DFT results

Calculations on KNO3 [R3m] (under biaxial strain of +0.5% in the (10-10) plane) with r2SCAN meta-GGA yield a volume per atom of 15 A^3/atom. In experiments on unstrained KNO3 (R3m), the volume is 15.04 Å³/atom (123 K, diffraction). Calculations on Hf2SnS2Se4 [P3m1] (under biaxial strain of +3% in the (0001) plane) with rVV10 yield a volume per atom of 26 A^3/atom. Calculations on Hg2ZnSTe2 [Cm] with DFT (PBEsol) yield a volume per atom of 29 A^3/atom. Calculations on NiSbO2 [C2221] (+3% [100] uniaxial strain) with r2SCAN meta-GGA yield a volume per atom of 14 A^3/atom. Calculations on In4Se3S [R3m] (P = 1.5 GPa) with HSE06+D3(BJ) yield a volume per atom of 26 A^3/atom. Calculations on β-SeO2 [Pmc21] (+0.8% biaxial strain in the (001) plane) with optB88-vdW yield a volume per atom of 14 A^3/atom. Experimentally, unstrained SeO2 (P42/mbc) has a volume of 14.75 Å³/atom (286 K, diffraction). With r2SCAN+SOC, we obtain for CaPtP [P63/mmc] a volume per atom of 20 A^3/atom. With optB86b-vdW, we obtain for PtPb2 [Fm-3m] a volume per atom of 26 A^3/atom. With DFT-LDA, we obtain for ZnGa2GeN4 [Pmm2] a volume per atom of 11 A^3/atom. With PET-OMat-S (machine-learned potential), we obtain for Mg2CdZn2S5 [R3m] a volume per atom of 23 A^3/atom. Calculations on InGa2AlSb3As [Amm2] with DFT (PBEsol) yield a volume per atom of 29 A^3/atom. Calculations on Al2CO [R-3m] (under biaxial strain of +2% in the (11-20) plane) with HSE06 hybrid DFT yield a volume per atom of 10 A^3/atom.